Calculated properties

cubic double perovskite MoCrSr2O6 by DFT-PBEsol (remark: doubtful: differences from other cells or methods may come from unequal k-meshes, smearings or other settings) → largest single-site spin moment (m_max) 1.875 Bohr magnetons
InCrO3 in R3c by DFT-PBEsol → largest single-site spin moment (m_max) 2.703 Bohr magnetons; vs observed: InCrO3 (Pnma): ordered moment = 2.5 μB (for Cr, 1.5 K, neutron powder diffraction)